DFT results

When IrAgSn4 intermetallic [P4/mmm] is calculated with DFT (LDA), the electronic DOS in a window of about ±0.2 eV centered on the Fermi energy is 0.428 states/eV per atom. When yttrium molybdenum nitride (YMoN3) [Ama2] (+0.75% isotropic strain within the (010) plane) is calculated with MN15, the calculated band gap is 3.7 eV. In the lab, ScCo3B2 (P6/mmm) shows a volume of 10.27 Å³/atom (diffraction). We ran DFT (PBEsol) on scandium cobalt boride (ScCo3B2) [P6/mmm] and found that its atomic volume is 10 Å³ per atom. We ran TASK on ordered PbCdS1.5Se0.5 [R-3m] and found that its calculated smallest direct gap is 1.980 eV. When Be2Hg2ZnS5 [I-4m2] is calculated with DD-PBE0, the calculated smallest direct gap is 2.063 eV. When gadolinium copper oxide (GdCuO2) [P63/mmc] (P = 4.5 GPa) is calculated with DFT (r2SCAN), the frequency of the lowest Γ-point optical mode (negative values denote imaginary frequencies) is 21.69 cm^-1. When ordered In0.5Ga0.25Al0.25N [P3m1] is calculated with DFT (r2SCAN), the density is 6.018 g/cm³, the nearest-neighbor distance averaged over all atoms is 1.993 angstrom, the lattice parameter a is 3.337 angstrom, the unit-cell edge length c is 10.94 angstrom and the mean bond length between the N site and its 4 nearest neighbours is 2.049 angstrom. We ran DFT (PBEsol) on lithium hexafluoroarsenate (LiAsF6) [C2/m] and found that its frequency of the lowest Γ-point optical mode (negative values denote imaginary frequencies) is -41.51 cm^-1, its average high-frequency dielectric constant is 1.983 and its directionally averaged long-wavelength refractive index is 1.408. When unstrained Ba2YTaO6 (Fm-3m) is measured, the band gap is 4.6 eV (powder, diffuse reflectance). When barium yttrium tantalate (Ba2YTaO6) [C2/m] (in the unit cell of Ba2LaTaO6) is calculated with M05, the calculated band gap is 5.9 eV. We ran TM on ScAu2Sn intermetallic [I4/mmm] and found that its electronic DOS in a window of about ±0.2 eV centered on the Fermi energy is 0.368 states/eV per atom and its average electron speed at the Fermi level is 8.444 10⁵ m/s. When RbKNaTiOF5 [Imm2] is calculated with hybrid DFT (HSE06), the calculated band gap is 6.1 eV. We ran r²SCAN+rVV10 on TaReS3Te [P3m1] and found that its electronic DOS in a window of about ±0.2 eV centered on the Fermi energy is 0.712 states/eV per atom. When CdS (P63mc) is measured, the volume is 25.12 Å³/atom (diffraction). When wurtzite cadmium(II) sulfide is calculated with DFT (r2SCAN), the atomic volume is 25 Å³ per atom. When Ga2Al3As3Sb2 [Imm2] is calculated with hybrid DFT (HSE06), the longest As–X distance (X = first-shell neighbor) is 2.498 angstrom. When Hf2VIn intermetallic [P4/mmm] is calculated with SCAN+rVV10, the electronic DOS in a window of about ±0.2 eV centered on the Fermi energy is 0.961 states/eV per atom and the average electron speed at the Fermi level is 3.058 10⁵ m/s. We ran HLE17 on ScNiAs [F-43m] and found that its reciprocal of the direction-averaged inverse hole effective mass is 0.273 m_0.